First-principles data

Q: What does PET-OMat-S (machine-learned potential) give for pyrite-type N₂Si (uniaxial [001] strain of +2.4%)?
A: The volume is 8 Å³/atom.

Task: estimate the DFT (PBEsol) result for Au₂SbSn in P4/mmm, no. 123.
Answer: volume 23 Å³/atom

Task: estimate the DFT (PBEsol) result for O₅RuW in C2/c, no. 15.
Answer: volume 12 Å³/atom

Task: estimate the MACE-MPA-0+D3(BJ) (machine-learned potential) result for LaInCl6 in C2/c.
Answer: volume 30 Å³/atom

Q: What does DFT (PBEsol) give for Al₂CuMo in P4/mmm, no. 123 (ε_biax = -1.2% in the (100) plane)?
A: The volume is 14 Å³/atom.

Q: What does SevenNet-l3i5 (machine-learned potential) give for BIn₂NP₂ in Cm, no. 8?
A: The volume is 17 Å³/atom.

Q: What does MACE-MPA-0 (machine-learned potential) give for Au₂CdS₂Se₂Si in Fmm2, no. 42?
A: The volume is 24 Å³/atom.

Task: estimate the r2SCAN+SOC result for NiTa₃W₂ in P4/mmm, no. 123.
Answer: volume 16 Å³/atom

Q: What does PET-OMat-S (machine-learned potential) give for Ge₃V₅ in P6₃/mcm, no. 193 (uniaxial [11̄00] strain of -1%)?
A: The volume is 14 Å³/atom.
In experiments on unstrained Ge3V5 (P63/mcm), the volume is 14.23 Å³/atom (diffraction).

Task: estimate the rev-vdW-DF2 result for C₃Nb₂Ta₂Ti₂ in C2/m, no. 12 (ε_biax = -0.75% in the (001) plane).
Answer: volume 14 Å³/atom

Q: What does r2SCAN+rVV10 give for CdPbMg2O4 in Pmm2?
A: The volume is 16 Å³/atom.

Q: What does DFT-LDA give for Cu3Au-type Ni₃Pt (ε_biax = +1% in the (111) plane)?
A: The volume is 11 Å³/atom.

Q: What does MS-PBEl give for Mg3NbAu4 in P4/mmm?
A: The volume is 17 Å³/atom.

Task: estimate the MS1 result for EuGe2-type BaSi₂.
Answer: volume 26 Å³/atom
When it is measured, the volume is 25.20 Å³/atom (diffraction).

Q: What does HSE06 hybrid DFT give for Cd₂In₃VZn in C2/m, no. 12?
A: The volume is 21 Å³/atom.

Q: What does r2SCAN meta-GGA give for Sc2AgZn in Pmma (+1.5% biaxial strain in the (001) plane)?
A: The volume is 20 Å³/atom.